HSE06 predicts that ordered ZnS0.875Se0.125 [P-4m2] has a theoretical widest DOS gap near the Fermi level EF of 3.016 eV and a theoretical occupied-unoccupied gap of 3.016 eV. RS-DDH predicts that the point defect S_N in Na5MoNO4 [Cmcm] (1 out of 4) has a theoretical widest DOS gap near the Fermi level EF of 3.379 eV, a theoretical occupied-unoccupied gap of 3.379 eV and a total spin moment ms of the cell of 1 μ_B. PBEsol gives Cs substituting for Ba (site 3 of 3) in Ba4Nb2O9 [P63/m] (1 in 8) a theoretical widest DOS gap near the Fermi level EF of 3.626 eV and a theoretical occupied-unoccupied gap of 0.000 eV. HSE06 predicts that the neutral point defect V_Se in Mg3CdS2Se2 [Cmm2] (cell size N_atoms = 32) has a theoretical widest DOS gap near the Fermi level EF of 2.697 eV and a theoretical occupied-unoccupied gap of 2.697 eV. HSE06 predicts that cubic CaSiO3 perovskite [Pm-3m] has a theoretical widest DOS gap near the Fermi level EF of 5.757 eV and a theoretical occupied-unoccupied gap of 5.757 eV. OFR2 gives HfSnO4 [Cmmm] a theoretical widest DOS gap near the Fermi level EF of 2.454 eV and a theoretical occupied-unoccupied gap of 2.454 eV. r2SCAN+D3(BJ)-ATM gives cubic Cu3N a theoretical widest DOS gap near the Fermi level EF of 0.224 eV and a theoretical occupied-unoccupied gap of 0.224 eV. Measurements on it find a band gap of 1.75 eV. LDA gives the point defect S_O (next to 2 Pt) in Ca2PtO4 [Pbam] (1 out of 16) a theoretical widest DOS gap near the Fermi level EF of 0.767 eV and a theoretical occupied-unoccupied gap of 0.767 eV. r2SCAN predicts that Zn substituting for Ga in Ga4P3As [I-42m] (6.25% Zn) has a theoretical widest DOS gap near the Fermi level EF of 1.589 eV and a theoretical occupied-unoccupied gap of 0.000 eV. In the lab, GaP0.75As0.25 (alloy, F-43m) shows a band gap of 2.12 eV (300 K, indirect, single-crystal epitaxial film, optical measurement). MS1 predicts that the neutral point defect V_Ba in BaTi5O11 [P2_1/c] (cell size N_atoms = 68) has a theoretical widest DOS gap near the Fermi level EF of 2.024 eV and a theoretical occupied-unoccupied gap of 0.880 eV. MS-PBEl predicts that B substituting for Si in orthorhombic Ba2SiO4 [Pnma] (1 in 4) has a theoretical widest DOS gap near the Fermi level EF of 4.167 eV and a theoretical occupied-unoccupied gap of 0.580 eV. MS0 gives TaPO5 [P4/nmm] a theoretical widest DOS gap near the Fermi level EF of 4.278 eV and a theoretical occupied-unoccupied gap of 4.278 eV. HISS gives the neutral point defect V_F in RaSnF6 [R-3] (cell size N_atoms = 24) a theoretical widest DOS gap near the Fermi level EF of 4.405 eV, a theoretical occupied-unoccupied gap of 2.519 eV, a total spin moment ms of the cell of 1 μ_B and a largest single-site spin moment (m_max) of 0.169 μ_B. HSE06 predicts that the neutral point defect V_Si in Hg2SiTe4 [I-42m] (cell size N_atoms = 35) has a theoretical widest DOS gap near the Fermi level EF of 0.526 eV. PBEsol predicts that the point defect Br_Cl (site 2 of 2) in RbCl [R3m] (1 out of 14) has a theoretical widest DOS gap near the Fermi level EF of 4.619 eV and a theoretical occupied-unoccupied gap of 4.619 eV. In the lab, undoped RbCl (rocksalt, Fm-3m) shows a band gap of 8.2 eV (80 K, direct, Γ15(3/2)-Γ1 interband threshold, optical absorption). LC-ωPBE predicts that a neutral As vacancy (site 2 of 4) in In5GaP2As4 [P3m1] (48-atom cell) has a theoretical widest DOS gap near the Fermi level EF of 2.664 eV, a theoretical occupied-unoccupied gap of 2.664 eV, a total spin moment ms of the cell of 1 μ_B and a largest single-site spin moment (m_max) of 0.088 μ_B. HSE06 gives the point defect Hg_Ag in AgNO3 [R-3c] (1 out of 6) (remark: doubtful) a theoretical widest DOS gap near the Fermi level EF of 1.055 eV. HSE06+D3(BJ) predicts that the point defect N_S (site 1 of 3) in Sc2Sb2S3Se3 [R3m] (1 out of 12) has a theoretical widest DOS gap near the Fermi level EF of 1.212 eV and a theoretical occupied-unoccupied gap of 0.000 eV. HSE06 gives the point defect Cu_Ag in Mg2AgO6I [R3] (1 out of 4) a theoretical widest DOS gap near the Fermi level EF of 2.167 eV and a theoretical occupied-unoccupied gap of 1.299 eV. r2SCAN0 predicts that the point defect Fe_As (8-fold site) in NbAs2 [C2/m] (1 out of 24) (remark: doubtful) has a theoretical widest DOS gap near the Fermi level EF of 0.660 eV and a theoretical occupied-unoccupied gap of 0.660 eV. Experiment gives undoped NbAs2 (C2/m) a band gap of 0 eV (a metal, no gap). HSE06 gives the neutral point defect V_Cd (site 1 of 4) in Cd7S5Se2 [I-4m2] (cell size N_atoms = 28) (remark: doubtful: the moment doesn't fit the electron count, so bands are partly filled on this k-mesh) a theoretical widest DOS gap near the Fermi level EF of 1.274 eV, a theoretical occupied-unoccupied gap of 0.000 eV, a total spin moment ms of the cell of 1.25 μ_B and a largest single-site spin moment (m_max) of 0.335 μ_B. HSE06+D3(BJ) predicts that the point defect Ga_Zn in ZnBr2 [P4_2/nmc] (1 out of 8) (remark: doubtful: the run may have ended in a false, metastable or unconverged electronic or spin state) has a theoretical widest DOS gap near the Fermi level EF of 2.347 eV, a theoretical occupied-unoccupied gap of 0.000 eV, a total spin moment ms of the cell of 0.500 μ_B and a largest single-site spin moment (m_max) of 0.179 μ_B. LDA predicts that Bi substituting for Se in Au2SeCl2 [P-1] (25% Bi) has a theoretical widest DOS gap near the Fermi level EF of 0.256 eV and a theoretical occupied-unoccupied gap of 0.000 eV. HSE06+D3(BJ) predicts that Ga7AlTe3Se5 [P3m1] has a theoretical widest DOS gap near the Fermi level EF of 1.110 eV and a theoretical occupied-unoccupied gap of 1.110 eV. HSE06 gives a sheet of TiGeTe4 a theoretical widest DOS gap near the Fermi level EF of 1.065 eV and a theoretical occupied-unoccupied gap of 1.065 eV. PBEsol gives the point defect Br_C (4-fold site) in Al6C3N2 [R-3m] (1 out of 9) a theoretical widest DOS gap near the Fermi level EF of 0.575 eV and a theoretical occupied-unoccupied gap of 0.000 eV. HSE06 predicts that the point defect S_Se (site 4 of 4) in Mo2RuSe4 [P-1] (1 out of 16) has a theoretical widest DOS gap near the Fermi level EF of 0.948 eV and a theoretical occupied-unoccupied gap of 0.948 eV. As measured, undoped Mo2RuSe4 (Chevrel phase, R-3) has a band gap of 1.3 eV. r2SCANh predicts that InAl3AsSb3 [P1] has a theoretical widest DOS gap near the Fermi level EF of 1.125 eV and a theoretical occupied-unoccupied gap of 1.125 eV. r2SCAN gives RaCo2F6 [P-31m] a theoretical widest DOS gap near the Fermi level EF of 2.401 eV and a theoretical occupied-unoccupied gap of 0.000 eV. AK13 predicts that the point defect I_S (site 2 of 3) in Cu3AsS4 [Pmn2_1] (1 out of 16) has a theoretical widest DOS gap near the Fermi level EF of 1.277 eV and a theoretical occupied-unoccupied gap of 0.000 eV. In the lab, undoped Cu3AsS4 (Pmn21) shows a band gap of 1.24 eV. HSE03 predicts that the neutral point defect V_O in LaAuOS [Cmme] (cell size N_atoms = 32) has a theoretical widest DOS gap near the Fermi level EF of 0.560 eV, a theoretical occupied-unoccupied gap of 0.000 eV and a largest single-site spin moment (m_max) of 0.025 μ_B. r2SCAN predicts that the neutral point defect Cd_Zn (site 3 of 3) in ordered Cd0.625Zn0.375Se [P3m1] (cell size N_atoms = 48) has a theoretical widest DOS gap near the Fermi level EF of 1.182 eV and a theoretical occupied-unoccupied gap of 1.182 eV.